Simulation summary

Au2InSn2Sb in P-4m2, tetragonal, neutral point defect Sn_Sb, supercell size: 24 atoms by GGA-PBEsol -> average outward displacement of the defect's nearest neighbors -0.033 Å, max. displacement of host atoms 0.033 Å
scandium orthoaluminate in R3c, rhombohedral, point defect Mg_Al, 1 in every 8 substituted by GGA-PBEsol -> ΔE_sub 3.47 eV
HfVS4 in C2/m, monoclinic, nanosheet, 2-layer stack by GGA-PBE -> net magnetization 0.17 Bohr magnetons per atom
wurtzite aluminium nitride in P6_3mc, hexagonal, neutral point defect Al_i, in the aluminum-rich limit, using a cell of 36 atoms by r²SCAN (remark: doubtful: it includes the strain energy of another functional's geometry) -> E_f 10.07 eV
CoPtNiAl3 in C2/m, monoclinic, (1 1 0)-oriented surface, 14.6 Å thick layer by MACE-MPA-0 (machine-learned potential) -> surface energy γ 1.52 J m-2
Zr4CN3 in R-3m, rhombohedral, point defect Hf_Zr (next to 6 N), doped with 25% hafnium by GGA-PBE -> DOS within ~0.4 eV of E_F 0.299 states/eV per atom
Sr2ZrSnO6 in I4/m, tetragonal, (1 0 0)-oriented surface, 5.8 Å thick layer by HSE06@PBE -> calculated energy band gap 4.53 eV
BaAg2S2 in P-3m1, (11-20) surface, 8.8 Å film by GGA-PBE -> calculated energy band gap 1.06 eV
ZnCdSSe in I2_12_12_1, orthorhombic by PBE0 -> calculated energy band gap 2.72 eV [expt.: Cd0.5Zn0.5S0.5Se0.5 (wurtzite, P63mc): band gap = 2.45 eV (film, 300 K, optical transmission)]
kochkarite (PbBi4Te7) in P-3m1, neutral Bi-on-Te antisite (site 3 of 4), 36-atom cell by PBE+D3(BJ) -> average outward displacement of the defect's nearest neighbors -0.067 Å, max. displacement of host atoms 0.069 Å
Zr3TiSe8, nanosheet by HSE -> E_vac − E_VBM 5.77 eV
In2Al2P3As in P1, triclinic, neutral point defect V_As, (001) biaxial strain ε = +0.5% (indexed on the ordered crystal's axes), 32 atoms per cell by GGA-PBE -> total spin magnetic moment of the cell 0.997 Bohr magnetons, maximum atom-resolved spin moment 0.152 Bohr magnetons
GaAl3O6 in Cm, F substituting for O (site 1 of 6), 1 in 18 by GGA-PBEsol -> calculated largest energy gap near the Fermi level 3.224 eV, calculated E_LUMO − E_HOMO 0.000 eV [expt.: GaAl3O6 (alloy, R-3c): band gap = 7.88 eV (film, XPS energy-loss onset)]
HfTiS2Se2 in P-3m1, trigonal by PBE+D3(BJ) -> lattice constant a 3.540 Å, c lattice constant 11.59 Å
Ta2NbN3 in P-62c, (10-10) surface, 9.0 Å film by GGA-PBEsol -> average nearest-neighbour interatomic distance 2.026 Å, extent of the slab's atomic coordinates along the surface normal 8.016 Å, shortest interatomic distance d_min 1.957 Å
ScZn3 in P63/mmc by AM05 -> DOS within ~0.2 eV of E_F 0.498 states/eV per atom
YInTeSe in R3m, rhombohedral, (11-20)-oriented surface, 4.2 Å thick layer by MACE-MPA-0 (machine-learned potential) -> surface energy γ 0.35 J m-2
WC-type NbN in P-6m2, (11-20) surface, 4.4 Å film by PET-OMat-S (machine-learned potential) -> surface energy γ 2.65 J m-2
boron nitride in P-6m2, hexagonal, nanosheet, 3-layer stack by GGA-PBE -> E_vac − E_VBM 5.74 eV
Na3AgO in R-3m, rhombohedral, point defect Cu_Ag, 1 in every 7 substituted by PET-OMat-S+D3(BJ) (machine-learned potential) -> ΔE_sub 0.84 eV
Pd4AgCuIn2 in Pm by AM05 -> DOS within ~0.4 eV of E_F 0.332 states/eV per atom
MnTiO3 in R3c, Ag substituting for Mn, 1 in 8 by GGA-PBEsol -> total spin magnetic moment of the cell 4 Bohr magnetons, maximum atom-resolved spin moment 3.778 Bohr magnetons
SnGeSb4Te4S4 in Cm, monoclinic by LDA -> atomic volume 26.9 Å³ per atom
InAlO3 in P6_3/mmc, hexagonal, neutral point defect V_Al, supercell size: 30 atoms, reference: pure elements by SevenNet-l3i5 (machine-learned potential) -> E_f 11.10 eV